First-principles data

1. SnH3Cl [Cmc21], at 4 GPa: rVV10 mean atomic volume 15 A^3/atom
2. Bi2OS2 [P4/nmm]: rVV10 mean atomic volume 23 A^3/atom
3. Na2BaSrAs2 [P-4m2]: r2SCAN+D3(BJ) mean atomic volume 32 A^3/atom
4. β-brass (ZnCu) [Pm-3m]: r²SCAN mean atomic volume 12 A^3/atom; vs measured: volume 12.77 Å³/atom (diffraction)
5. cubic intermetallic Mg7In [Fm-3m, no. 225]: r²SCAN mean atomic volume 23 A^3/atom
6. rhombohedral sodium strontium tin bromide Na2SrSnBr6 [R3, no. 146]: GGA-PBEsol mean atomic volume 33 A^3/atom
7. rhombohedral intermetallic Ta2WAl3 [R-3m, no. 166]: SevenNet-l3i5 (machine-learned potential) mean atomic volume 16 A^3/atom
8. rhombohedral BaSb2O4 [R-3m, no. 166]: optB88-vdW mean atomic volume 21 A^3/atom
9. ScHf2Cu3 [P4/mmm]: GGA-PBEsol mean atomic volume 16 A^3/atom
10. tetragonal Ge2Si [I4_1/amd, no. 141], -1% (110) biaxial strain: Tersoff (force field) mean atomic volume 21 A^3/atom
11. Hf2ZrGeO8 [C222]: r²SCAN mean atomic volume 13 A^3/atom
12. orthorhombic lithium nickel germanide LiNi2Ge [Immm, no. 71]: r²SCAN mean atomic volume 11 A^3/atom
13. trigonal Tl2SnSTe2 [P3m1, no. 156]: PET-OMAD-S (machine-learned potential) mean atomic volume 29 A^3/atom
14. orthorhombic Ga2Al2PSb3 [Amm2, no. 38]: PET-OMat-S (machine-learned potential) mean atomic volume 28 A^3/atom
15. monoclinic niobium vanadium boride NbVB8 [C2/m, no. 12], P = 3 GPa: HISS mean atomic volume 8 A^3/atom
16. hexagonal zinc molybdenum nitride ZnMoN2 [P6_3/mmc, no. 194]: AM05 mean atomic volume 10 A^3/atom
17. WNi4 [R-3m]: PET-OMat-S (machine-learned potential) mean atomic volume 12 A^3/atom; vs measured: WNi4 (I4/m): volume 11.67 Å³/atom (diffraction)
18. tetragonal Rb2HfFBr5 [I4mm, no. 107]: r²SCAN mean atomic volume 33 A^3/atom
19. monoclinic AlIn3P3Sb [Pm, no. 6], -1.2% [100] uniaxial strain: GGA-PBEsol mean atomic volume 26 A^3/atom
20. orthorhombic tungsten chromium boride WCrB2 [Amm2, no. 38]: HSE mean atomic volume 9 A^3/atom
21. tetragonal SiPtO4 [I4_1md, no. 109]: HSE mean atomic volume 9 A^3/atom
22. trigonal intermetallic LaMgNi2Ga2 [P-3m1, no. 164], P = 9 GPa: r2SCAN+rVV10 mean atomic volume 16 A^3/atom
23. monoclinic potassium lithium thorium sulfide K2Li2ThS4 [C2/m, no. 12]: optB86b-vdW mean atomic volume 24 A^3/atom
24. cubic intermetallic WNb [Fd-3m, no. 227]: HSE mean atomic volume 17 A^3/atom